Simulation summary

AgAl₂ (I4/mcm, no. 140)
functional: r²SCAN
magnetic moment: 0.00 μB/atom

GdCrO₄ zircon
functional: r²SCAN+U
K_0: 133 GPa

Ag₃SnTe₄ (I-42m, no. 121), (001) face
functional: r²SCAN+rVV10
γ_surf: 0.39 J m⁻²

wurtsalt ZnZrN₂ (P3m1, no. 156)
functional: HSE06
calculated lowest direct bandgap: 3.94 eV
calculated band gap including spin-orbit coupling: 3.19 eV

Tl₄Nb₄O₁₃ (F-43m, no. 216)
functional: r²SCAN+rVV10
crystal density: 7.81 g/cm^3
formation energy with respect to competing phases: 44 meV/atom
cohesive energy of the solid: 5.75 eV atom⁻¹
DOS(E_F): 0.04 per eV per atom

ilmenite-type TiSnO₃
functional: HSE06
calculated electronic band gap: 1.91 eV
experiment: band gap = 1.82 eV (powder, diffuse reflectance)

BaCrF₅ (P2₁2₁2₁, no. 19)
functional: r²SCAN+rVV10
atomic volume: 13.6 Å^3/atom

Ag₈Mg₃Ga₄IrF₂₈ (Pm, no. 6)
functional: r²SCAN
modulus of rigidity: 24 GPa
Young's modulus of elasticity: 63 GPa

Pb₂Mn₃O₈ (R-3m, no. 166)
functional: HSE06
calculated lowest direct bandgap: 2.93 eV

CdTi₂O₅ (Cmcm, no. 63)
functional: r²SCAN
atomic volume: 12.4 Å^3/atom

Tl₂Ag₂GeTe₄ (Fmm2, no. 42)
functional: r²SCAN
formation energy per atom: -0.22 eV atom⁻¹

KLuZnTe3 (Cmcm)
functional: r²SCAN+rVV10
crystal density: 5.81 g/cm^3
formation energy with respect to competing phases: 12 meV/atom
cohesive energy of the solid: 3.67 eV atom⁻¹

Sc₄FeAl₃ (P4/mmm, no. 123)
functional: r²SCAN
remark: the magnetic order is undecided
largest site-resolved magnetic moment: 2.25 μB
magnetisation μ_0M: 0.08 T
abs(P(E_F)): 17 %
min(E_non-FM) − E_FM: 2 meV per magnetic atom

PtAuAsS₂ (Cmc2₁, no. 36), (150) face
functional: r²SCAN
γ_surf: 0.57 J m⁻²

HfCo₂B₂ (I4/mmm, no. 139)
functional: r²SCAN
atomic volume: 10.0 Å^3/atom

CsMo₃S₃ (P6₃/m, no. 176)
functional: r²SCAN
formation energy per atom: -0.98 eV atom⁻¹

UCu₄Si₂ (Cmmm, no. 65)
functional: r²SCAN
degree of elongation of the equilibrium particle shape: 1
equilibrium morphology flatness: 1.15
area fraction of the dominant facet family in the Wulff shape: 25 %
weighted surface energy of the Wulff shape: 1.553 J m⁻²
E_form (5 nm NP): -0.094 eV atom⁻¹
sphericity of the equilibrium crystal shape: 0.95

Ho₆Cu₂Al (Immm, no. 71)
functional: r²SCAN
modulus of rigidity: 28 GPa
Young's modulus of elasticity: 73 GPa

hexagonal Cs₂NaFeF₆, (01-12) face
functional: r²SCAN+U
ionization energy: 6.06 eV

MoTe₂ (P2₁/m, no. 11)
functional: r²SCAN+D4
crystal density: 7.39 g/cm^3
formation energy with respect to competing phases: 15 meV/atom
DOS(E_F): 0.20 per eV per atom
experiment: density = 7.67 g/cm³ (β, monoclinic)

Sc₆Ir₇Ga₁₆ (Fm-3m, no. 225), (331) face
functional: r²SCAN
γ_surf: 1.34 J m⁻²

NaFe(TeO3)2 (Pbca)
functional: r²SCAN+U
calculated electronic band gap: 2.48 eV

GaTe (R-3m, no. 166)
functional: the RPA on parting layers (on PBEsol's orbitals, with r²SCAN+D4's spacing and relaxation)
exfoliation energy per unit area at the RPA level: 14.7 meV/Å²

Bi₆VO₁₂ (R-3, no. 148), (14-50) face
functional: r²SCAN
remark: perhaps lowered by a distortion
γ_surf: 0.23 J m⁻²